Simulation summary

Nb11FeSi24 in C222 / r2SCAN / bulk modulus 177 GPa
Hf6AgHg in Pm-3, (221) surface / r2SCAN+rVV10 / surface energy 2.2 J/m2
TiSn3O8 in P2 / r2SCAN+rVV10 / shear modulus 92 GPa / Young's modulus 241 GPa
WMo2Ni3Pd3 in Ama2 / r2SCAN / density 11.90 g/cm³ / energy above competing phases 58 meV/atom / cohesive energy 5.07 eV/atom / states at Fermi level 0.48 per eV per atom
ScTi2Tc2 in R-3m / r2SCAN / bulk modulus 149 GPa
Hf3TiPoTe in P4mm / LDA / formation energy -0.4 eV/atom
ilmenite-type MgSnO3 in R-3 / HSE06 / computed least direct gap 4.82 eV / computed band gap with spin-orbit coupling 4.59 eV / density 5.64 g/cm³ / energy above competing phases 15 meV/atom [expt.: MgSnO3 (phase not stated): optical gap = 3.38 eV (film, direct allowed, spray-deposited from 1:1 Mg:Sn solution, annealed at 500 C, Tauc plot)]
CsKIn2F6 in Pc, gap: HSE06, wavelength: 589, thickness: 500 / r2SCAN+rVV10 / computed Kane energy of the transition across the least direct gap 0.00 eV
KTl7U2O10 in P1 / r2SCAN / shear modulus 17 GPa / Young's modulus 44 GPa
Zn3TeS2 in I-4m2, interstitial H atom / the study of a defect (r2SCAN, against HSE06's band edges) / defect's formation energy in mid-gap, under the growth that favours it 1.93 eV
YCoAl in Imma, (100) face / r2SCAN / surface energy 1.4 J/m2
PdSbO4 in P21/c, (11-1) face / the study of adsorption in BEEF-vdW (on RPBE's structures) / spread of the adsorption energy of OH over BEEF-vdW's ensemble 0.16 eV / spread of the adsorption energy of OOH over BEEF-vdW's ensemble 0.33 eV / spread of the adsorption energy of OH less that of OOH over BEEF-vdW's ensemble 0.19 eV
VNi2Be in P63/mmc, (10-16) face, non-spin-polarized / PBEsol / work function 4.3 eV
Ca3Nb4O14 in R-3m / r2SCAN (remark: the magnetic order is undecided) / magnetic moment 0.1 μB/atom
Na3Sn2GeP3 in Cm / r2SCAN+rVV10 / shear modulus 17 GPa / Young's modulus 44 GPa
CsCl-type rubidium fluoride / r2SCAN+rVV10 / computed least direct gap 7.40 eV [expt.: RbF (Fm-3m): band gap = 10.3 eV]
Ti3WC4 in C2/m / r2SCAN / magnetic moment 0.0 μB/atom
Tc6C2N in P-62m / r2SCAN / magnetic moment 0.0 μB/atom
Ga3IrO6 in P21/m / r2SCAN / magnetic moment 0.0 μB/atom
KNiV3O9 in P-6c2 / PBEsol / volume 15 Å³/atom
CaScHf3N5 in C2/m, (401) face / r2SCAN / surface energy 1.6 J/m2
Mg2CdZn2Se5 in Imm2 / r2SCAN+rVV10 / shear modulus 20 GPa / Young's modulus 55 GPa
Ti4Al3Bi in P4/nmm / r2SCAN+rVV10 / largest atomic moment 0.99 μB / magnetisation 0.00 T / size of the spin polarisation at Fermi level 0.00 % / lead of parallel spins over the best other order -11 meV per magnetic atom
Sc7HfAg4Ga4 in P-43m, neutral Ga vacancy, Ga-rich regime / r2SCAN / formation energy 2.8 eV
KLa2AsSe2 in P-3m1 / r2SCAN+rVV10 / shear modulus 27 GPa / Young's modulus 68 GPa
YAgScGaO5 in P31m / an optimally tuned hybrid with spin-orbit coupling / computed band gap 4.4 eV
B27-titanium monoboride, (101) face / r2SCAN / surface energy 3.0 J/m2
YHfF7 in P21, (001) face / r2SCAN / surface energy 0.3 J/m2
Pd5SnP in P4/mmm / r2SCAN / magnetic moment 0.0 μB/atom
Sr6Zn3Ga2Sn2Se16 in I213 / r2SCAN+rVV10 / magnetic moment 0.0 μB/atom
RbKLi2O2 in P4/nmm / r2SCAN+rVV10 / formation energy -1.6 eV/atom
CaZrP2 in R-3m / r2SCAN / formation energy -1.5 eV/atom